[DFT-LDA] Zr4AgCu (space group C2/m), (100) surface, 22.7 Å film: work function = 4.14 eV
[GGA-PBE] Nb, (001) film, about 10 Å thick, with Ta for the outermost Nb: work function = 3.72 eV
[GGA-PBE] monoclinic IrCoSi₂ (space group P2₁), (100) facet, 9.2 Å thin film: work function = 4.79 eV
[GGA-PBEsol] NiGaS2Br2, sheet: work function = 5.50 eV
[GGA-PBEsol] WC-type molybdenum phosphide, (112̄0) facet, 9.6 Å thin film: work function = 4.60 eV
[GGA-PBEsol] L12 Co₃Pt, (111) facet, 6.2 Å thin film: work function = 5.27 eV
[r²SCAN] GeSi4C (space group P3m1), (11-20) surface, 5.5 Å film: work function = 4.99 eV
[GGA-PBEsol] NbSSe, substitutional phosphorus on the selenium site in a sheet, dopant: P, 25% (remark: doubtful): work function = 6.02 eV
[PBEsol0] hexagonal zinc indium sulfide (space group P6₃mc), freestanding sheet, thickness of 2 layers (remark: doubtful): work function = 7.39 eV
[GGA-PBE] cubic iron (space group Fm3̄m), (001) facet, 15.3 Å thin film (remark: doubtful): work function = 4.93 eV [experiment: Fe (Im-3m): work function = 4.67 eV ((001) face)]
[r²SCAN] trigonal Mg₂CdO₃ (space group P3̄m1), (101̄0) facet, 10.8 Å thin film: work function = 3.63 eV
[GGA-PBEsol] orthorhombic platinum monogermanide, (001) facet, 12.2 Å thin film: work function = 4.65 eV
[GGA-PBE] HfTiSi2 (space group Pmc21), (010) surface, 15.4 Å film: work function = 3.93 eV
[r²SCAN] orthorhombic WRuO₄ (space group Cmmm), (100) facet, 13.6 Å thin film: work function = 5.81 eV
[GGA-PBEsol] AuCu, (110) thin film, roughly 10 Å in thickness, outermost Au sites occupied by Ti: work function = 4.03 eV
[PBE+D3(BJ)] rhombohedral Nb₃MoS₈ (space group R3m), freestanding sheet, thickness of 2 layers: work function = 6.10 eV
[optB88-vdW] trigonal ZrTa₂C₃ (space group P3̄m1), (101̄0) facet, 11.0 Å thin film: work function = 4.76 eV
[RPBE] monoclinic NbWS₄ (space group Cm), freestanding sheet, layer number N = 1: work function = 5.83 eV
[rVV10] rhombohedral carbon (space group R3̄m), freestanding sheet, thickness of 4 layers: work function = 4.32 eV [experiment: C (graphene, P63/mmc): work function = 4.6 eV (monolayer)]
[GGA-PBEsol] Sn4Te3S3Se2, sheet (remark: doubtful): work function = 5.05 eV
[GGA-PBE] rocksalt niobium carbide (space group Fm3̄m), (110) facet, 9.4 Å thin film: work function = 3.76 eV [experiment: NbC (Fm-3m): work function = 4.02 eV (298 K)]
[DFT-LDA] tetragonal PbRuO₄ (space group P4̄2₁m), (100) facet, 9.5 Å thin film: work function = 5.65 eV
[r²SCAN] zincblende tantalum carbide, (110) facet, 3.4 Å thin film: work function = 4.43 eV [experiment: TaC (Fm-3m): work function = 3.8 eV]
[GGA-PBEsol] SrAlSi (space group P-6m2), (11-20) surface, 10.6 Å film: work function = 3.75 eV
[GGA-PBEsol] IrPtGeSi (space group Pmn21), (100) surface, 5.4 Å film: work function = 4.87 eV
[GGA-PBEsol] InZrCN, (110) thin film, thickness ≈ 9 Å, indices referred to the ordered cell: work function = 3.63 eV
[r²SCAN] PdNiGaAs (space group Pmn21), (010) surface, 11.3 Å film: work function = 4.87 eV
[PBE+SOC] NbTaS2Se2, sheet: work function = 5.70 eV
[rev-vdW-DF2] RuGe (space group Pm-3m), (110) surface, 6.4 Å film: work function = 5.03 eV
[r²SCAN] CdGeSe3 (space group R3m), sheet, 3 layers (remark: doubtful): work function = 6.59 eV
[GGA-PBEsol] monoclinic ZrTaN₂ (space group C2/m), (010) facet, 4.6 Å thin film: work function = 3.84 eV
[DFT-LDA] orthorhombic FePtNi₂ (space group Pmmm), (110) facet, 4.2 Å thin film: work function = 5.39 eV